* yttrium scandium sulfide (YScS3) (space group Pnma, #62): HSE06 hybrid DFT calculated band gap 2.76 eV
* rhodium palladium hydride (RhPd2H2) (space group I4/mmm, #139): r2SCAN meta-GGA calculated band gap 0.00 eV
* magnesium beryllium chloride (MgBeCl4) (space group Cmcm, #63): HSE06 hybrid DFT calculated band gap 5.90 eV
* cesium gold sulfide (CsAuS2) (space group P4/mbm, #127): HSE06 hybrid DFT calculated band gap 1.99 eV
* baddeleyite-type TiO2 (space group P21/c): HSE06 hybrid DFT calculated band gap 3.79 eV [measured: TiO2 (anatase, I41/amd): band gap 3.2 eV]
* strontium calcium cadmium antimonide (SrCaCdSb2) (space group Cmc2_1, #36): HSE06 hybrid DFT calculated band gap 0.83 eV
* F7GeK3 (space group P4/mbm, #127): HSE06 hybrid DFT calculated band gap 7.20 eV
* K2SrBe2F8 (space group R-3m): r2SCAN meta-GGA calculated band gap 8.36 eV
* S4Sc2Zn thiospinel: DD-r²SCANH with spin-orbit coupling calculated band gap 1.85 eV [measured: band gap 2.07 eV (powder, diffuse reflectance)]
* sodium beryllium fluoride (Na3BeF5) (space group P4/ncc, #130): r2SCAN meta-GGA calculated band gap 7.17 eV
* Mg3In intermetallic (space group Fm-3m, #225): GGA-PBE calculated band gap 0.00 eV [measured: Mg3In (AuCu3 type, Pm-3m): band gap 0 eV (a metal, no gap)]
* MgThO3 (space group Pnma): HSE06 hybrid DFT calculated band gap 6.58 eV
* tungsten disulphide (WS2) (space group R-3m, #166): HSE06 hybrid DFT calculated band gap 1.77 eV [measured: WS2 (2H, P63/mmc): band gap 1.35 eV]
* BCsS2 (space group I4/mcm, #140): DD-r²SCANH with spin-orbit coupling calculated band gap 6.05 eV
* rubidium titanium nitride (RbTi2N3) (space group P-3m1, #164): r2SCAN meta-GGA calculated band gap 1.15 eV
* Lu2S2Te (space group Immm, #71): HSE06 hybrid DFT calculated band gap 2.47 eV
* strontium gold oxide (SrAu2O4) (space group I4_1/a, #88): DD-r²SCANH with spin-orbit coupling calculated band gap 3.37 eV
* Ra2SrBr6 (space group P-62m): r²SCAN+rVV10 calculated band gap 4.13 eV
* strontium indium selenide (SrIn2Se2) (space group R-3m, #166): DD-r²SCANH with spin-orbit coupling calculated band gap 1.15 eV
* PbCl2-type thorium(IV) sulfide: HSE06 hybrid DFT calculated band gap 1.84 eV
* SiAsH (space group Cmc21): HSE06+D3 calculated band gap 2.72 eV
* sodium tungsten molybdenum oxide (Na4WMo3O14) (space group P2_1, #4): r2SCAN meta-GGA calculated band gap 2.63 eV
* hexagonal K3Bi (space group P63/mmc): r²SCAN+rVV10 calculated band gap 0.44 eV
* lithium bismuth sulfide (LiBiS2) (space group R-3m, #166): HSE06 hybrid DFT calculated band gap 1.99 eV